Computed values

Within TPSS, BaSrSnBiO6 (space group F-43m) is found to have a ΔHf of -2.0 eV/atom.
Within MACE-MPA-0 (machine-learned potential), Mn3Re3Cd2Ge4 (manganese rhenium cadmium germanide) (space group Cmmm, #65) is found to have a ΔHf of 0.2 eV/atom.
intermetallic TaPd3 (space group Pmmn, #59) was studied in DFT (r2SCAN), where its ΔHf equals -0.5 eV/atom. Experiment gives TaPd3 (I4/mmm) a formation enthalpy of -144.4 kJ/mol (direct synthesis calorimetry at 1473 K).
Within DFT (PBEsol), intermetallic BaZn2Bi2 (space group I4/mmm, #139) is found to have a ΔHf of -0.4 eV/atom.
Within PET-OMat-S+D3(BJ) (machine-learned potential), HfZrSe3Te (space group C2/m, #12) is found to have a ΔHf of -1.2 eV/atom.
intermetallic Pt2Cu13 (space group P-1, #2) was studied in PET-OMAD-S (machine-learned potential), where its ΔHf equals -0.1 eV/atom.
intermetallic LaZrNi4Ga2 (space group P-6m2, #187) was studied in DFT-LDA (remark: doubtful: it includes the strain energy of another functional's geometry), where its ΔHf equals -0.5 eV/atom.
Within DFT (r2SCAN), intermetallic Y6Au4AlGa (space group I4/mmm, #139) is found to have a ΔHf of -0.8 eV/atom.
Co2NiPtB4 (cobalt nickel platinum boride) (space group Cm, #8) was studied in PET-OMat-S (machine-learned potential), where its ΔHf equals -0.2 eV/atom.
Within hybrid DFT (HSE06), intermetallic Zr2Ni4ZnAl (space group P-3m1, #164) (remark: doubtful: it includes the strain energy of another functional's geometry) is found to have a ΔHf of -0.5 eV/atom.
intermetallic Sc4MnCrCo6 (space group C2/m, #12) was studied in BEEF-vdW (remark: doubtful: it includes the strain energy of another functional's geometry), where its ΔHf equals -0.2 eV/atom.
TiTaNi2Si4 (titanium tantalum nickel silicide) (space group Pmm2, #25) was studied in MACE-MPA-0 (machine-learned potential), where its ΔHf equals -0.4 eV/atom.
Within r2SCAN+D3(BJ), a 2D sheet of Pt3PdSe8 (platinum palladium selenide) (space group R-3m, #166) (1-layer) is found to have a ΔHf of -0.3 eV/atom.
Within OFR2, GeSeTe (space group P21/m, #11) (remark: doubtful: it includes the strain energy of another functional's geometry) is found to have a ΔHf of -0.1 eV/atom.
Within DFT-LDA, Cd5OS4 (space group I-4m2, #119) (remark: doubtful: it includes the strain energy of another functional's geometry) is found to have a ΔHf of -0.7 eV/atom.
Within hybrid DFT (HSE06), Co5Ag3 (space group P3m1) is found to have a ΔHf of 0.1 eV/atom.
intermetallic NbW3Mo (space group Fmm2, #42) was studied in hybrid DFT (HSE06) (remark: doubtful: it includes the strain energy of another functional's geometry), where its ΔHf equals 0.0 eV/atom.
Hf5ZrGa2O2 (hafnium zirconium gallium oxide) (space group Amm2, #38) was studied in DFT (PBEsol), where its ΔHf equals -1.4 eV/atom.
Within r2SCAN+D3(BJ), Ti2Te5Se (space group Pm, #6) is found to have a ΔHf of -0.6 eV/atom.
Within WC, In4Te3S (space group Pm, #6) (remark: doubtful: it includes the strain energy of another functional's geometry) is found to have a ΔHf of -0.3 eV/atom.
Within DFT (PBEsol), Cs4ZnCdSb2H2 (space group Pm, #6) is found to have a ΔHf of -0.3 eV/atom.
Sc3In2AlN6 (scandium indium aluminum nitride) (space group P2/m, #10) was studied in DFT-LDA (remark: doubtful: it includes the strain energy of another functional's geometry), where its ΔHf equals -1.3 eV/atom.
intermetallic Zr2RhAu6 (space group C2/m, #12) was studied in DFT (PBEsol), where its ΔHf equals -0.5 eV/atom.
Hg2MgO3 (mercury magnesium oxide) (space group Cmc21, #36) was studied in MS0 (remark: doubtful: it includes the strain energy of another functional's geometry), where its ΔHf equals -1.1 eV/atom.